Calculated properties

Formula	Space group	measured	Theory	Result
Na3CaNi4O8	C2/m	-	r2SCAN	theoretical band gap Eg 0.00 eV
LiTaNi2Sb2	R3m	-	r2SCAN	net magnetic moment μ 0.00 μ_B/atom
Heusler MgNi2In	Fm-3m	-	r2SCAN	E_f -0.18 eV atom⁻¹
InPS4	I-4	volume 23.87 Å³/atom (diffraction)	PBE	mean atomic volume 26.2 Å³ per atom
KRh(CN)2	Amm2	-	r2SCAN	energy relative to competing phases 12 meV atom⁻¹
In3GaS4	P-6m2	-	r2SCAN	net magnetic moment μ 0.00 μ_B/atom
half-Heusler LiZnAs	-	band gap 1.51 eV (300 K, optical absorption edge)	PBE	theoretical direct gap Eg^dir 0.54 eV
Sr3NiPtO6	R-3c	-	r2SCAN+U	mean atomic volume 13.5 Å³ per atom
ScCoSi2	Pnma	-	r2SCAN	mean atomic volume 13.8 Å³ per atom
HfMo2	P63/mmc	HfMo2 (Fd-3m): volume 18.13 Å³/atom (diffraction)	PBE	mean atomic volume 18.1 Å³ per atom
cubic CsFeO2	-	-	PBEsol+DMFT at 600 K	relative spectral weight of the magnetic ions at the poorer edge of that gap 57 %
Cs2TeO3	P-3	-	PBE	mean atomic volume 28.1 Å³ per atom